Calculated properties

We ran r²SCAN on BeCr2S4 (space group Fd-3m) and found that its maximum local moment m_max is 2.66 Bohr magnetons, its magnetization is 0.00 T and its FM stabilisation energy against the most favourable competing order is -27 meV per magnetic atom.
When vanadium(III) fluoride (VF3) (space group Fd-3m) is calculated with r²SCAN, the calculated band-gap energy is 0.60 eV.
We ran PBEsol+DMFT at 600 K with a fixed double counting, paramagnetic on Co3S8 (space group R-3) (double counting: fixed, kelvin: 600) and found that its DMFT bandgap Eg in the PM phase is 0.0 eV, its m*/m_band (DMFT) is 1.5, its Sommerfeld constant per formula unit calculated within DMFT is 15.4 mJ/(mol K²), its largest long-lived local moment along one axis in paramagnetic DMFT is 0.3 Bohr magnetons and its largest DMFT instantaneous on-site magnetic moment (z component) is 1.37 Bohr magnetons.
We ran r²SCAN on Ac3FeSb6 (space group C222) and found that its ΔEf is -0.85 eV atom⁻¹.
We ran r²SCAN on TaRuP (space group Pnma) (NSP calculation) and found that its ΔEf is -0.85 eV atom⁻¹.
When CuFe2VS4 (space group Fmm2) is calculated with r2SCAN+rVV10, the transport spin polarization for the optimal current direction is 0.0 %, the maximum altermagnetic splitting ΔE_max is 0.00 eV, the avg. altermagnetic splitting ΔE_avg is 0.000 eV and the energy gain of the most stable altermagnetic configuration over the lowest non-altermagnetic one is -7.9 meV per magnetic atom.
When Nd2O2S (P-3m1) is measured, the band gap is 4.28 eV (optical band gap). When Nd2O2S (space group P-3m1) is calculated with r²SCAN (remark: 4f levels left out), the calculated band-gap energy is 3.21 eV.
We ran r²SCAN on YNbC2 (space group P63/mmc) and found that its ΔEf is -0.50 eV atom⁻¹.
When KV2O3 (space group Cm) is calculated with r2SCAN+U, the cell volume per atom is 11.7 Å³/atom.
When HgWF6 (space group R-3) is calculated with r²SCAN, the ΔEf is -2.48 eV atom⁻¹.
We ran r²SCAN on Re3OsN (space group P-3m1) and found that its ΔEf is -0.07 eV atom⁻¹.
We ran PBEsol, harmonic on Lu2ThO4F2 (space group P-3m1) (element: Th) and found that its lowest Γ-point optical phonon frequency (PBEsol, negative if imaginary) is 72 1/cm, its highest zone-centre vibrational frequency in PBEsol neglecting LO–TO splitting is 563 1/cm, its min ωph(q) over cell-doubling q (PBEsol, < 0 if imaginary) is 41 1/cm, its GGA-PBEsol frequency of the leading phonon instability (negative, 0 if absent) is 0 1/cm, its maximum phonon frequency (PBEsol) is 601 1/cm and its centroid of the PBEsol phonon density of states is 288 1/cm.
We ran r²SCAN on WCr2Si6 (space group I4/mmm) and found that its cell volume per atom is 12.3 Å³/atom.
When Sc2Th2Sn2O3 (space group I4/mmm) is calculated with r²SCAN, the crystallographic density Dx is 7.91 g/cm3, the ΔE vs. competing phases is 79 meV per atom, the cohesive energy is 6.28 eV atom⁻¹ and the DOS(EF) is 0.06 per eV per atom.
When (CNCl)2(CO2) (space group C2/m) is calculated with r2SCAN+D4, the cell volume per atom is 18.3 Å³/atom.
We ran HSE06 on In3GaBr4 (space group Pmm2) and found that its calculated smallest direct gap is 1.61 eV.
When Zr2Ta3Cl2 (space group P-4m2) is calculated with PBE, the crystallographic density Dx is 8.05 g/cm3, the cohesive energy is 6.25 eV atom⁻¹ and the DOS(EF) is 0.89 per eV per atom.
When Na2AuAs (space group P3121) is calculated with r²SCAN, the crystallographic density Dx is 5.41 g/cm3, the ΔE vs. competing phases is 25 meV per atom and the cohesive energy is 2.67 eV atom⁻¹.
When K4NbSb3O12 (space group R-3m) is calculated with r²SCAN, the crystallographic density Dx is 4.60 g/cm3, the ΔE vs. competing phases is 24 meV per atom and the cohesive energy is 4.59 eV atom⁻¹.
When WTc3 (space group P63/mmc) is calculated with r²SCAN, the cell volume per atom is 14.7 Å³/atom.
We ran r²SCAN on Ti4SnB4S (space group P-6m2) and found that its rigidity modulus is 151 GPa and its Young's modulus is 355 GPa.
As measured, WSb2O6 (tungstibite, P21212) has a density of 6.9 g/cm³ (single crystal). As measured, WSb2O6 (P-1) has a band gap of 2.38 eV (nanostructure, UV-vis absorption edge of a suspension) and a band gap of 2.42 eV (nanostructure, UV-vis absorption edge of a suspension). When WSb2O6 (space group P-1) is calculated with r2SCANh, the calculated smallest direct gap is 2.49 eV, the calculated Eg (with SOC) is 2.47 eV, the crystallographic density Dx is 6.81 g/cm3 and the ΔE vs. competing phases is -18 meV per atom.
In the lab, MnFe2O4 (spinel, Fd-3m) shows a saturation moment per atom of 0.714 μB. We ran r2SCAN+U on MnFe2O4 (space group Cm) and found that its total magnetic moment per atom is 0.71 Bohr magnetons per atom.
When copper vanadium selenide (Cu3VSe4) (space group P-43m) is calculated with PBE, the calculated smallest direct gap is 1.16 eV.
We ran r2SCAN+U+rVV10 on vanadyl molybdate (VMoO5) (space group P4/n) and found that its crystallographic density Dx is 4.29 g/cm3 and its ΔE vs. competing phases is -16 meV per atom.
When LiNbN2 (space group I41md) is calculated with HSE06, the calculated smallest direct gap is 2.00 eV.
We ran r2SCAN+rVV10 on Th3Sn2Se8 (space group R-3m) and found that its ΔEf is -1.43 eV atom⁻¹.
When LiBeAs (space group R3m) is calculated with HSE06, the calculated smallest direct gap is 2.74 eV.
Experimentally, Mn0.5Cr0.5O2 (alloy, orthorhombically distorted rutile, CaCl2 type, Pnnm) has a saturation moment per atom of 0.107 μB. We ran PBE on manganese chromate (MnCrO4) (space group Cmmm) and found that its total magnetic moment per atom is 0.00 Bohr magnetons per atom.
We ran r2SCAN+rVV10 on K3Au3Bi2 (space group R-3m) and found that its calculated volume deformation potential aV of the bandgap is 4.24 eV, its band gap pressure coefficient is -173.8 meV per GPa and its calculated direct-gap volume deformation potential aV is 4.30 eV.
When TiNb2Sn (space group P42/mmc) is calculated with PBE, the ΔEf is -0.20 eV atom⁻¹.
When NaCu2InI6 (space group C2/m) is calculated with r2SCAN+rVV10, the cell volume per atom is 33.0 Å³/atom.